rhombohedral MgGeN$_{2}$ [R$\bar{3}$m, #166], -1% (10$\bar{1}$0) biaxial strain by HSE06 => calculated bandgap energy 3.82 eV [experiment: MgGeN2 (Pna21): band gap = 4.28 eV (film, optical transmittance)]
monoclinic Au$_{2}$CdGeSe$_{2}$Te$_{2}$ [C2, #5] by LDA => mean atomic volume 25.9 A^3/atom